## monoclinic Nd₂PdPtO₅ (Pm)
r2SCAN results
mean atomic volume: 14 Å³ per atom

## hexagonal Bi$_{2}$Ge$_{2}$Te$_{5}$ (P$\bar{3}$m1)
rev-vdW-DF2 results
mean atomic volume: 31 Å³ per atom

## Cr$_{2}$Os$_{6}$C (P$\bar{3}$m1)
r2SCAN results
mean atomic volume: 13 Å³ per atom

## CrNbO$_{4}$ (P$\bar{1}$)
HSEsol results
mean atomic volume: 10 Å³ per atom

## BaMg$_{2}$BiSb (Pnma)
r2SCAN results
mean atomic volume: 33 Å³ per atom

## ZrIrBi (F-43m)
r²SCAN+rVV10 results
mean atomic volume: 22 Å³ per atom

## TiNbO4 (I41md)
r²SCAN+U results
mean atomic volume: 11 Å³ per atom

## AgGeS (P$\bar{3}$m1)
HSEsol results
mean atomic volume: 22 Å³ per atom

## SrMn$_{2}$O$_{3}$ (P$\bar{3}$m1)
r²SCAN+U results
mean atomic volume: 13 Å³ per atom

## skutterudite IrP3 (Im-3)
r2SCAN results
mean atomic volume: 16 Å³ per atom

## CaLuAgTe$_{3}$ (R3m)
r2SCAN results
mean atomic volume: 32 Å³ per atom

## Ca$_{2}$Pd$_{4}$Sn$_{3}$ (Cmce)
r2SCAN results
mean atomic volume: 21 Å³ per atom

## YRu$_{2}$Ge$_{2}$ (I4/mmm)
r2SCAN results
mean atomic volume: 18 Å³ per atom
measured: volume = 17.56 Å³/atom (diffraction)

## CuTaMoO$_{6}$ (P2$_{1}$2$_{1}$2), no spin
r2SCAN results
mean atomic volume: 12 Å³ per atom

## Ni$_{3}$In$_{2}$Se$_{2}$ shandite
PBEsol results
mean atomic volume: 17 Å³ per atom

## columbite-type MgV$_{2}$O$_{6}$ (Pbcn)
r²SCAN+U results
mean atomic volume: 10 Å³ per atom
measured: MgV2O6 (C2/m): volume = 11.28 Å³/atom (diffraction)

## Cu$_{2}$BeTiSe$_{4}$ (P$\bar{4}$2m)
r2SCAN results
mean atomic volume: 21 Å³ per atom

## LiSc3C (Pm-3m)
r2SCAN results
mean atomic volume: 19 Å³ per atom

## K2Zn3Sn2Sb6 (I-4)
r2SCAN results
mean atomic volume: 30 Å³ per atom

## Na$_{2}$NbN$_{2}$ (R$\bar{3}$m)
r²SCAN+rVV10 results
mean atomic volume: 15 Å³ per atom

## Mg3SnN (Pm-3m)
r2SCAN results
mean atomic volume: 17 Å³ per atom

## Ba$_{7}$Bi$_{8}$O$_{24}$ (R32)
r²SCAN+rVV10 results
mean atomic volume: 16 Å³ per atom

## wurtzite-stannite Cu$_{2}$MgSiSe$_{4}$
HSE06 results
mean atomic volume: 22 Å³ per atom
measured: volume = 21.98 Å³/atom (293 K, diffraction)

## Pb$_{4}$Al$_{6}$O$_{12}$Te (I$\bar{4}$3m)
r2SCAN results
mean atomic volume: 18 Å³ per atom

## Hf$_{5}$Zr$_{3}$Ti (P$\bar{6}$2m)
r2SCAN results
mean atomic volume: 22 Å³ per atom

## ScCoAl$_{2}$ (Cmcm)
r2SCAN results
mean atomic volume: 16 Å³ per atom

## AlIr2V3O12 (Imm2)
r²SCAN+U results
mean atomic volume: 12 Å³ per atom

## Al$_{4}$(P$_{2}$S$_{6}$)$_{3}$ (C2)
HSE06+D3 results
mean atomic volume: 19 Å³ per atom

## CuMoO$_{4}$ (P2$_{1}$/c)
r²SCAN+U results
mean atomic volume: 16 Å³ per atom
measured: CuMoO4 (P-1): volume = 12.68 Å³/atom (diffraction)

## HfB$_{2}$O$_{5}$ (P3$_{1}$)
r2SCAN results
mean atomic volume: 8 Å³ per atom

## monoclinic ZnGeS₃ (Cm)
r²SCAN+D4 results
mean atomic volume: 21 Å³ per atom

## RbNaMgBr$_{3}$Cl (Pmc2$_{1}$)
r2SCAN results
mean atomic volume: 28 Å³ per atom